{"compound": "AlSb", "space_group": "F-43m", "measured": "bulk modulus 59.2 GPa", "method": "optB86b-vdW", "bulk elastic modulus [GPa]": 52}
{"compound": "ordered Zr0.5Ti0.5Si", "space_group": "P21/m", "system": "ε_biax = -4.5% in the (100) plane, all other strains zero", "method": "PBEsol", "mean density of states in a window of roughly ±0.2 eV centred on EF [states/eV per atom]": 0.293, "strain energy Es [meV/atom]": 86.56, "average of the two in-plane principal stresses (tension taken as positive) [GPa]": -20.75}
{"compound": "Co6ZrSnGe5", "space_group": "P-6m2", "method": "PET-OMat-S (machine-learned potential)", "bulk elastic modulus [GPa]": 162}
{"compound": "hexagonal perovskite RbNiCl3", "method": "PET-OMat-S (machine-learned potential)", "lowest zone-center optical phonon frequency (negative if imaginary) [1/cm]": 19.05}
{"compound": "NaCl-type WN", "method": "rSCAN", "remark": "doubtful: it includes the strain energy of another functional's geometry", "total energy per atom referenced to the wurtzite (B4) structure [meV/atom]": 416.4}
{"compound": "AgCuAl intermetallic", "space_group": "P3m1", "system": "under 9 GPa pressure", "method": "LDA", "V/N [Å^3/atom]": 13.3}
{"compound": "TaTiC2 (tantalum titanium carbide)", "space_group": "P4/mmm", "method": "revPBE", "V/N [Å^3/atom]": 10.9}
{"compound": "1T-MoS2", "space_group": "P-3m1", "measured": "a = 3.19, c = 5.945 Å (single crystal, 293 K, single-crystal X-ray diffraction); MoS2 (2H1, P63/mmc): density 4.998 g/cm³ (calculated from cell data, X-ray)", "method": "rev-vdW-DF2", "ρ [g/cc]": 5.027, "nearest-neighbor distance averaged over all atoms [Å]": 2.426, "lattice constant a [Å]": 3.190, "lattice parameter c [Å]": 6.000, "mean distance d_avg of the 3 nearest atoms from the S site [Å]": 2.426}
{"compound": "Hf3CoRu2B3 (hafnium cobalt ruthenium boride)", "space_group": "Amm2", "system": "+1% isotropic strain within the (100) plane", "method": "PBEsol", "remark": "doubtful: the average over energy may be far from the value at the Fermi level itself, and can even change the other way", "mean density of states in a window of roughly ±0.2 eV centred on EF [states/eV per atom]": 0.236}
{"compound": "BiSbSe3", "space_group": "Immm", "method": "r2SCAN", "ρ [g/cc]": 6.815, "nearest-neighbor distance averaged over all atoms [Å]": 2.866, "lattice constant a [Å]": 4.151, "b lattice parameter [Å]": 6.005, "lattice parameter c [Å]": 22.20, "mean distance d_avg of the 6 nearest atoms from the Se site [Å]": 3.047}
{"compound": "tetragonal HfO2", "method": "PBEsol", "electron effective mass [m0]": 0.84}
{"compound": "RbBi2", "space_group": "Fd-3m", "method": "r2SCAN", "remark": "doubtful: the k-mesh, or the interpolation on it, may be too coarse", "mean density of states in a window of roughly ±0.2 eV centred on EF [states/eV per atom]": 0.675}
{"compound": "Sr2ZrHfO6 (strontium zirconium hafnium oxide)", "space_group": "I4/m", "method": "SevenNet-l3i5 (machine-learned potential)", "formation energy per atom [eV atom⁻¹]": -3.31}
{"compound": "MnFe2PdNi12 intermetallic", "space_group": "R-3m", "method": "PBE", "net spin moment [μB per atom]": 1.00}
{"compound": "ZnGe2HfO5", "space_group": "P3m1", "method": "rVV10", "remark": "doubtful: the gap is so narrow that the bands may be inverted", "hole effective mass (harmonic mean over directions) [m0]": 0.710}
{"compound": "InAs (indium arsenide)", "measured": "shear modulus 28 GPa, Young's modulus 74 GPa", "method": "r2SCAN", "G_VRH [GPa]": 28.79, "Young's modulus (Voigt–Reuss–Hill average) [GPa]": 74.01, "total energy per atom referenced to the wurtzite (B4) structure [meV/atom]": -8.37}
{"compound": "Cs3LuBr6 (cesium lutetium bromide)", "space_group": "Fm-3m", "system": "under 1.5 GPa pressure", "method": "RPBE", "remark": "doubtful", "hole effective mass (harmonic mean over directions) [m0]": 2.422}
{"compound": "TaOs2Al", "space_group": "Fm-3m", "system": "on the lattice of VOs2Al", "method": "PBEsol", "remark": "without LO-TO splitting", "highest optical phonon frequency at Γ [1/cm]": 369}
{"compound": "TiMoN2", "space_group": "P-3m1", "method": "PBEsol", "V/N [Å^3/atom]": 9.7}
{"compound": "HfPtSSe3", "space_group": "P3m1", "system": "under +4.5% shear between [11-20] and [0001]", "method": "PBE+D3(BJ)", "mean density of states in a window of roughly ±0.2 eV centred on EF [states/eV per atom]": 0.111, "strain energy Es [meV/atom]": 2.504, "shear stress τ [GPa]": 0.793}
{"compound": "WMoSe2Te2", "space_group": "P3m1", "system": "uniaxial strain ∥ [1-100]: +1.6%", "method": "HSE06@PBE", "computed lowest direct bandgap [eV]": 1.160}
{"compound": "InSb3Se2Te4", "space_group": "Cm", "system": "lattice fixed to that of BiSb3Se2Te4", "method": "vdW-DF-cx", "remark": "doubtful: so small a gap may close between the k-points", "computed band-gap energy [eV]": 0.07}
{"compound": "ordered Hf0.5Zr0.5S2", "system": "2D sheet, strained +3% along both in-plane axes", "method": "PBE0@PBE", "electron affinity χ [eV]": 4.25}
{"compound": "CsCl-type CsAu", "space_group": "Pm-3m", "system": "under 1 GPa pressure", "method": "PBEsol", "electron effective mass [m0]": 0.20}
{"compound": "W2SSe3", "space_group": "P3m1", "method": "HSE06@PBE", "computed band-gap energy [eV]": 1.22}
{"compound": "Ni3Ag2CuSn2 intermetallic", "space_group": "Pmm2", "system": "+2% isotropic strain within the (001) plane", "method": "PBEsol", "mean density of states in a window of roughly ±0.2 eV centred on EF [states/eV per atom]": 0.493, "strain energy Es [meV/atom]": 1.732, "average of the two in-plane principal stresses (tension taken as positive) [GPa]": 0.687}
{"compound": "YScGaN3 (yttrium scandium gallium nitride)", "space_group": "Imm2", "system": "lattice fixed to that of YScInN3", "method": "LDA", "electron effective mass [m0]": 0.42}
{"compound": "CaLa3In4 intermetallic", "space_group": "I4mm", "method": "PBE", "V/N [Å^3/atom]": 30.5}
{"compound": "CrW3C2N2", "space_group": "Fmm2", "system": "-2.4% isotropic strain within the (001) plane", "method": "PBE", "mean density of states in a window of roughly ±0.2 eV centred on EF [states/eV per atom]": 0.376, "strain energy Es [meV/atom]": 32.82, "average of the two in-plane principal stresses (tension taken as positive) [GPa]": -23.20}
{"compound": "Li2BiNbO6 (lithium bismuth niobium oxide)", "space_group": "R3", "method": "WC", "V/N [Å^3/atom]": 11.1}
{"compound": "Ga4P2AsSb", "space_group": "Amm2", "method": "PBE", "ρ [g/cc]": 4.702, "nearest-neighbor distance averaged over all atoms [Å]": 2.449, "lattice constant a [Å]": 4.057, "b lattice parameter [Å]": 8.126, "lattice parameter c [Å]": 11.52, "mean distance d_avg of the 4 nearest atoms from the Ga site [Å]": 2.491}
{"compound": "LaYLu2O6 (lanthanum yttrium lutetium oxide)", "space_group": "Pm", "system": "uniaxial strain ∥ [100]: +1%", "method": "PET-OMAD-S (machine-learned potential)", "strain energy Es [meV/atom]": 0.684, "σ (uniaxial, tension positive) [GPa]": 1.517}